Calculated properties

HSE06+D3 run on CuGaS3Tl2 [Cm] finished: theoretical E_g^dir = 1.60 eV, density ρ = 6.35 g/cm³, decomposition energy ΔE_d (compound minus competing phases) = 149 meV per atom
HSE (33% exact exchange) defect energies in mass action run on InP:Mg ([Mg] = 10^16.3 cm⁻³, growth temperature 750 °C, anion share 1) finished: log₁₀ of the valence-band hole concentration in cm⁻³ = 16.29, base-10 logarithm of the compensating charge per cubic centimeter = 13.72, thermodynamic supersaturation = -0.0352 eV
r²SCAN run on BeCLuOs2 [Cmcm] finished: theoretical energy gap = 0.0 eV
golden rule with model ε(q) on k·p from HSE with spin-orbit coupling, exact exchange interpolated by composition run on GaSb with +0.1% applied strain finished: log₁₀ of the direct e-e-h Auger–Meitner coefficient C_n = -30.76 cm⁶/s
r2SCAN+rVV10 run on Cu2P2Zr [P-3m1] finished: density ρ = 6.10 g/cm³, decomposition energy ΔE_d (compound minus competing phases) = -91 meV per atom, E_coh per atom = 5.05 eV atom⁻¹, density of states at the Fermi level = 0.12 per eV per atom
GGA-PBE run on BaIr2Sn2 [I4/mmm], (001) surface, another cut finished: surface energy = 0.7 J/m^2
r²SCAN run on MgN2Zr [I41/amd] finished: net spin moment = 0.0 μB/atom
r2SCAN+rVV10 run on LaPt3 [Pm-3m] finished: atomic volume = 18 Å³ per atom [measured: volume = 16.91 Å³/atom (diffraction)]